Calculated properties

PBE gives trigonal Al$_2$GaPAs$_2$ [P3m1, trigonal] ([0001] axis strained uniaxially by +1.5%) (remark: doubtful) a static dielectric constant ε$_0$ of 12.6.
PBEsol predicts that GeSi3O8 [Immm] (-0.75% biaxial strain in the (001) plane) has a static dielectric constant ε$_0$ of 11.5.
r2SCAN gives 3C-aluminium nitride ([001] axis strained uniaxially by -2%) a static dielectric constant ε$_0$ of 8.0. When AlN (F-43m) is measured, the static permittivity is 8.07 (film, from the ellipsometric dielectric function).
PBE predicts that orthorhombic titanium orthosilicate [Cmmm, orthorhombic] ([100] axis strained uniaxially by -2.25%) (remark: doubtful) has a static dielectric constant ε$_0$ of 61.2. In the lab, Ti0.5Si0.5O2 (alloy) shows a static permittivity of 23 (sol-gel film calcined at 600 C, 0.5 kHz to 13 MHz, approximate).
PBE gives K4NaCl5 [I4/m] (at 8 GPa) a static dielectric constant ε$_0$ of 4.3.
PBEsol gives rhombohedral sodium hexafluorophosphate [R$\bar{3}$, rhombohedral] a static dielectric constant ε$_0$ of 3.6.
r²SCAN+D3(BJ)-ATM gives rhombohedral cadmium dichloride [R$\bar{3}$m, rhombohedral] ((0001) in-plane biaxial strain of -1%) a static dielectric constant ε$_0$ of 6.3.
PBEsol predicts that orthorhombic cadmium calcium fluoride CdCaF$_4$ [Cmmm, orthorhombic] has a static dielectric constant ε$_0$ of 7.1.